DFT results

NbWC2 [P4/mmm] by r²SCAN => D(E) averaged from about 0.4 eV below to about 0.4 eV above EF 0.388 states/eV per atom
Ag [Fm-3m] by PBE => D(E) averaged from about 0.4 eV below to about 0.4 eV above EF 0.284 states/eV per atom, Voigt–Reuss–Hill shear modulus 31.08 GPa, VRH Young's modulus 84.25 GPa, c11 115.6 GPa, c12 87.69 GPa, c44 52.72 GPa; vs experiment: shear modulus 27 GPa (approximate), Young's modulus 82.7 GPa (293 K, isotropic aggregate), C11 120 GPa (fcc, single crystal, 298 K), C12 93.4 GPa (A1, single crystal, 298 K, adiabatic), C44 46 GPa (fcc, single crystal)
Mg2SnS3 [P-3m1], (10-10) surface, 9.8 Å film by r²SCAN => electron affinity (EA) 3.00 eV
HfB2 [Cmmm] by PET-OMAD-S (machine-learned potential) => volume per atom 9.8 Å³ per atom; vs experiment: HfB2 (P6/mmm): volume 9.90 Å³/atom (diffraction)
Ni3Si [R-3m], Au atom occupying a Ni lattice site, 16.7% Au-doped, under +1.2% (111) epitaxial strain by PBEsol => D(E) averaged from about 0.4 eV below to about 0.4 eV above EF 0.497 states/eV per atom
(101) BaMn2As2 surface [I4/mmm], 11.2-Å-thick slab by AM05 (remark: not the ground state) => E_vac − EF 3.48 eV
SnSb2Te4 [R-3m], two-dimensional crystal, layer count 1 by PBE => electron affinity (EA) 4.24 eV
TiVSi4 [F222], (110) surface, 8.1 Å film by PBE => D(E) averaged from about 0.2 eV below to about 0.2 eV above EF 0.670 states/eV per atom
Sn2SeS3, neutral S vacancy defect in a sheet, 36 atoms per supercell by HSE06 (remark: doubtful) => valence band maximum below the vacuum level 6.18 eV
(010) YScInN3 surface [Imm2], 7.1-Å-thick slab by r²SCAN+D3(BJ)-ATM => valence band maximum below the vacuum level 3.93 eV
(100) NaLaCd4P4 surface [P2/m], 21.0-Å-thick slab by HSE06@PBE => calculated E_gap 1.55 eV
In2Te2S [Cm], (010) surface, 4.3 Å film by MACE-MPA-0 (machine-learned potential) => surface energy γ 0.21 J/m^2